Calculated properties

Calculations on TaMoCN (R3m) (on the lattice of TaNbCN) with r²SCAN+SOC yield a density of states within about 0.2 eV of the Fermi energy of 0.363 states/eV per atom and a mean magnitude of the group velocity on the Fermi surface of 5.497 10⁵ m/s.

Calculations on CuHf₂Mo (No. 225) (on the lattice of Hf2MoPd) with HSE yield a density of states within about 0.2 eV of the Fermi energy of 0.548 states/eV per atom and a mean magnitude of the group velocity on the Fermi surface of 5.083 10⁵ m/s.

With LDA, we obtain for BaO₃Pd (No. 194) a calculated electronic band gap of 1.33 eV.

Calculations on AgScZr2 (P4mm) with HSE (remark: doubtful: it includes the strain energy of another functional's geometry) yield an enthalpy of formation of -0.07 eV atom⁻¹.

With GGA-PBEsol, we obtain for Co₂Ge₂Lu (No. 69) a volume of 14.8 Å³ per atom.

With PET-MAD-S 1.6+D3(BJ) (machine-learned potential), we obtain for ZnAsS3 (C2/m) (+0.5% biaxial strain in the (001) plane) a volume of 20.8 Å³ per atom.

With LDA, we obtain for SiGeN2O (P1) (remark: doubtful: it includes the strain energy of another functional's geometry) an energy of mixing ΔE_mix (reference states: Ge₂N₂O and Si₂N₂O, both in space group Cc) of -0.961 meV per atom.

Calculations on AlCSc₃ (No. 194) (on the lattice of Sc3AlO) with HSE12 yield a calculated electronic band gap of 0.00 eV.

Calculations on AuKPRb (No. 11) with r²SCAN (remark: doubtful) yield a static k value of 11.8.

With SevenNet-l3i5 (machine-learned potential), we obtain for Ge₂LuRu₄Si₂Y (No. 38) a Hill shear modulus of 44.52 GPa, an aggregate Young's modulus Y (VRH) of 121.0 GPa, a highest Gamma-point phonon wavenumber of the calculated cell of 366.5 1/cm, an energy of mixing ΔE_mix (reference states: YRu₂GeSi and LuRu₂GeSi, both in space group I4mm) of 0.834 meV per atom, a Hill-averaged Poisson ratio of 0.359 and a longitudinal sound velocity vl (polycrystalline) of 4.911 km s⁻¹.

With MS-PBEl, we obtain for ReSe₂Te₂W (No. 156) a total magnetic moment per atom of 0.11 μB/atom.

Calculations on Na₂PRbS₄ (No. 121) with PET-OMat-S (machine-learned potential) yield a volume of 26.7 Å³ per atom.

With HSE, we obtain for MgPb₆Se₇ (No. 139) (on the lattice of Pb6CdSe7) a calculated electronic band gap of 1.08 eV.

Calculations on PdV (No. 51) (+1.5% uniaxial strain along [100]) with HSE12 yield a density of states within about 0.2 eV of the Fermi energy of 0.865 states/eV per atom, a mean magnitude of the group velocity on the Fermi surface of 4.139 10⁵ m/s, a strain energy Es of 1.805 meV per atom and a longitudinal stress in uniaxial tension (+) or compression (−) of 3.057 GPa.

Calculations on cobalt monoboride (CoB) (No. 62) (-1.5% biaxial strain in the (010) plane) with TM yield a volume of 7.4 Å³ per atom. In the lab, unstrained CoB (Pnma) shows a volume of 7.86 Å³/atom (diffraction).

Calculations on CNNbTi (No. 51) with PET-OMat-S (machine-learned potential) yield a lowest zone-center optical phonon frequency (negative if imaginary) of 169.9 1/cm.

With r²SCAN, we obtain for AgPSe (No. 62) an enthalpy of formation of -0.08 eV atom⁻¹.

With GFN1-xTB (tight binding), we obtain for wurtzite indium phosphide (No. 186) (+0.75% uniaxial strain along [1-100]) a strain energy Es of 0.319 meV per atom and a longitudinal stress in uniaxial tension (+) or compression (−) of 0.542 GPa.

Calculations on Be₃CdSe₂Te₂ (No. 5) with GGA-PBEsol yield a crystallographic density Dx of 5.252 g/cm^3, a mean nearest-neighbor separation of 2.337 angstrom, a lattice constant a of 12.33 angstrom, a unit-cell edge length b of 5.610 angstrom, a c-axis lattice parameter of 5.626 angstrom and a β angle of the conventional unit cell of 116.1 deg.

Calculations on CdF₆He₂Sn (No. 225) with EV93 yield a calculated minimum direct band gap of 4.625 eV.

With PET-OMAD-S (machine-learned potential), we obtain for InPbTi₆ (No. 200) a Hill shear modulus of 30.76 GPa, an aggregate Young's modulus Y (VRH) of 84.23 GPa, a single-crystal elastic constant C11 of 182.2 GPa, a single-crystal elastic constant C12 of 69.91 GPa, a single-crystal elastic constant C44 of 20.06 GPa and a Hill-averaged Poisson ratio of 0.369.

With optB88-vdW, we obtain for Cd2HfO4 (C2/m) (remark: without LO-TO splitting) an ω_max(Γ) of 662 1/cm.

With GGA-PBEsol, we obtain for wurtzite aluminum antimonide (No. 186) a volume of 29.3 Å³ per atom. As measured, AlSb (F-43m) has a volume of 28.86 Å³/atom (diffraction).

Calculations on LaCoIn5 (P4/mmm) with PET-OMat-S (machine-learned potential) (remark: without LO-TO splitting) yield an ω_max(Γ) of 172 1/cm.

With SevenNet-0 (machine-learned potential), we obtain for N₂OTi₆ (No. 162) a lowest zone-center optical phonon frequency (negative if imaginary) of 131.6 1/cm.

Calculations on CdO₂Pb (No. 62) (at 8 GPa) with r²SCAN yield a static k value of 21.9.

Calculations on Al₈Nb₃Y (No. 160) with r²SCAN yield a calculated electronic band gap of 0.00 eV.

With GGA-PBEsol, we obtain for Ca2LaBiO6 (R-3) (remark: without LO-TO splitting) an ω_max(Γ) of 604 1/cm.

Calculations on GeNiPd (No. 129) (+1% uniaxial strain along [001], other dimensions held) with GGA-PBEsol yield a c-axis resistivity–mean free path product of 32.56 10⁻¹⁶ Ω m², a strain energy Es of 1.299 meV per atom and a longitudinal stress in uniaxial tension (+) or compression (−) of 3.041 GPa.

Calculations on MnPd₅ (No. 65) with WC yield a total magnetic moment per atom of 0.82 μB/atom.

Calculations on SrCu (R-3m) with PET-MAD-S 1.6 (machine-learned potential) yield a volume of 31.3 Å³ per atom.

Calculations on Ta3In (P4/mmm) with HISS (remark: without LO-TO splitting) yield an ω_max(Γ) of 193 1/cm.